{"formula": "Cr2Pd3Pt5", "sg": "Pm", "case": "magnetic moments reversed on every other (001) plane", "xc": "PBEsol", "volume per atom [Å³/atom]": 14.4}
{"formula": "Ni3Pt4Cu", "sg": "P4/mmm", "xc": "HSE06", "remark": "doubtful", "volume per atom [Å³/atom]": 13.6}
{"formula": "tetragonal KNbO3", "case": "under biaxial strain of +2% in the (110) plane", "experiment": "unstrained KNbO3 (P4mm): volume 12.98 Å³/atom (diffraction)", "xc": "HSE06", "volume per atom [Å³/atom]": 13.3}
{"formula": "AgInSn", "sg": "C2/m", "case": "+1% axial strain in the [001] direction", "xc": "r2SCAN", "volume per atom [Å³/atom]": 24.8}
{"formula": "TaV2P3", "sg": "Immm", "case": "external pressure of 3 GPa", "xc": "SevenNet-l3i5 (machine-learned potential)", "volume per atom [Å³/atom]": 14.5}
{"formula": "ScSi2", "sg": "Cmcm", "experiment": "ScSi2 (P6/mmm): volume 14.97 Å³/atom (diffraction)", "xc": "PBEsol", "volume per atom [Å³/atom]": 16.2}
{"formula": "CuAgSiSSe2", "sg": "P21", "xc": "HSE06", "volume per atom [Å³/atom]": 21.7}
{"formula": "Mg4Sc5Ni", "sg": "P4/mmm", "case": "+1% axial strain in the [001] direction", "xc": "vdW-DF-C09", "volume per atom [Å³/atom]": 21.3}
{"formula": "Ga4N3P", "sg": "Cm", "xc": "r2SCAN", "volume per atom [Å³/atom]": 13.4}
{"formula": "ordered EuMg0.5Zn0.5Al3", "sg": "C222", "case": "under biaxial strain of +3% in the (100) plane", "xc": "r2SCAN", "volume per atom [Å³/atom]": 22.4}
{"formula": "HfPdAg", "sg": "I4mm", "case": "-0.5% axial strain in the [110] direction", "xc": "vdW-DF2", "volume per atom [Å³/atom]": 19.3}
{"formula": "HfNi2Si2", "sg": "I4/mmm", "xc": "PET-OMat-S (machine-learned potential)", "volume per atom [Å³/atom]": 13.5}